Task: estimate the vdW-DF3-opt1 result for Sc4BiTe3 (scandium bismuth telluride) (space group Pmmm, orthorhombic) (on the lattice of Sc4BiSe3).
Answer: density of states within about 0.2 eV of the Fermi level 0.546 states/eV per atom

Q: What does PET-MAD-S 1.6 (machine-learned potential) give for CdPb3S2SeTe (space group I4mm, tetragonal)?
A: The formation energy is -0.60 eV/atom.

Q: What does DFT-PBEsol give for V4FeAl2O (vanadium iron aluminum oxide) (space group P-3m1, trigonal)?
A: The volume is 11.9 Å³/atom.

Q: What does DFT-r2SCAN give for Au6In2SnSb (gold indium tin antimonide) (space group Pmm2, orthorhombic)?
A: The formation energy is -0.01 eV/atom.

Task: estimate the DFT-r2SCAN result for ZrSiC2 (space group P3m1, trigonal).
Answer: hole mass (harmonic mean over directions) 0.344 m_e

Q: What does BEEF-vdW give for Y4AlBi5 intermetallic (space group I4/m, tetragonal)?
A: The density of states within about 0.2 eV of the Fermi level is 0.406 states/eV per atom.

Q: What does DFT-HSE06 give for Hf2SSe3 (space group Pm, monoclinic)?
A: The theoretical smallest direct gap is 1.437 eV.
When Hf2SSe3 (alloy, P-3m1) is measured, the band gap is 1.35 eV (300 K, optical absorption edge).

Q: What does r2SCAN+rVV10 give for Hf3Fe4In intermetallic (space group R-3m, rhombohedral)?
A: The density of states within about 0.2 eV of the Fermi level is 0.843 states/eV per atom.

Q: What does ωB97X give for HfZrSi2C4 (space group P3m1, trigonal) (+3% biaxial strain in the (0001) plane)?
A: The theoretical band gap is 6.27 eV.

Task: estimate the DFT-r2SCAN result for Al6N3P2As (space group Pmm2, orthorhombic).
Answer: formation energy -0.55 eV/atom

Q: What does DFT (LDA) give for HfV3Cd2C2 (hafnium vanadium cadmium carbide) (space group P3m1, trigonal) (remark: doubtful: the average over energy may be far from the value at the Fermi level itself, and can even change the other way)?
A: The density of states within about 0.2 eV of the Fermi level is 0.672 states/eV per atom.

Q: What does DFT-PBEsol give for HfMgTi2Bi2 intermetallic (space group I4mm, tetragonal)?
A: The elastic constant C44 is 13.27 GPa, the Poisson's ratio (Hill average) is 0.349, the longitudinal speed of sound in a polycrystal is 3.542 km/s, the transverse speed of sound in a polycrystal is 1.705 km/s and the elastic Debye temperature is 203.9 K.

Q: What does rev-vdW-DF2 give for Np4O4IBr3 (space group I4mm, tetragonal)?
A: The volume is 21.3 Å³/atom.

Task: estimate the DFT-HSE06 result for Sc3CuSiS7 (space group P63) (+1.12% shear strain between [1-100] and [11-20]).
Answer: theoretical smallest direct gap 2.604 eV

Q: What does DFT-HSE06 give for LaCrCl2F4 (space group I4/mmm) (+1% biaxial strain in the (001) plane)?
A: The magnetic moment is 0.38 μB/atom.

Q: What does DFT-PBEsol give for In2NbVO8 (indium niobium vanadium oxide) (space group P2, monoclinic)?
A: The electron effective mass is 2.18 m_e.